Calculated properties

Formula & Symmetry & Case & Method & Remark & Volume [Å³ per atom] & observed \\
\hline
Ba2RuInO6 & Fm-3m & +0.5% biaxial strain in the (111) plane & r2SCAN+D3(BJ)-ATM & not the ground state & 13.9 & unstrained Ba2RuInO6 (P-3m1): volume = 14.34 Å³/atom (diffraction) \\
Y3As2Bi & #164 & ε_biax = +1.6% in the (0001) plane & r2SCAN & - & 27.3 & - \\